Compound; Symmetry; Case; Method; Remark; Result; experiment
potassium aluminium molybdate(10-10) slab; P-3m1, trigonal; 4.9 Å film; DFT-r2SCAN; -; electron affinity 5.89 eV; -
MgTaN2; P4/mmm; (110) surface, 4.4 Å film; DFT-r2SCAN; -; work function 2.26 eV; -
Al2Mg; Cmmm, orthorhombic; neutral vacancy on the Al sublattice (VAl) (site 2 of 3), 36-atom cell, Mg-rich; PET-MAD-S 1.6 (machine-learned potential); -; defect formation energy 0.62 eV; -
CrVP2Se8; C2, monoclinic; nanosheet, 2 layers; rVV10; -; "density of states within about 0.2 eV of the Fermi level 0.399 states/eV per atom; spin polarisation near the Fermi level 73.70 %; largest spin moment on one atom 2.700 μB"; -
ordered In0.5AlGa0.5O3; R3, rhombohedral; -; MACE-MPA-0+D3(BJ) (machine-learned potential); -; "shear modulus (Hill average) 104.2 GPa; Young's modulus (Hill average) 266.7 GPa; elastic constant C11 382.9 GPa; elastic constant C12 162.8 GPa; elastic constant C13 110.8 GPa; elastic constant C33 302.8 GPa"; -
NiCoFe2; P4/mmm, tetragonal; -; DFT (LDA); -; volume 10.0 Å³ per atom; -
InGaSSe; R3m; sheet, 2 layers; r2SCAN+rVV10; doubtful; electron affinity 4.42 eV; -
heazlewoodite (nickel subsulphide); -; (0001) slab, 9.3 Å film; r2SCAN+rVV10; -; calculated band gap 0.00 eV; bulk Ni3S2 (R32): band gap = 0 eV (a metal, no gap)
Sc3In2Ga3BAl3N12; P3, trigonal; -; PET-OMat-S (machine-learned potential); -; volume 12.2 Å³ per atom; -
ZnTe; F-43m; (110) surface, 19.3 Å film; DFT-PBEsol; -; calculated band gap 1.52 eV; bulk ZnTe (sphalerite, F-43m): band gap = 2.25 eV (at Γ)
Mo4Se4TeS3; Cm; As substituting for Se (site 1 of 4), 1 in 8; PBE+D3(BJ); -; "lattice constant a 25.45 Å; lattice constant b 3.269 Å; lattice constant c 5.642 Å; mean distance from the doped site to its 3 nearest neighbours 2.509 Å; change in volume per atom -1.680 %"; -
ordered Sc0.25Al0.5In0.25N; Cm, monoclinic; -; DFT-PBE; -; mean electron mass 0.57 electron masses; -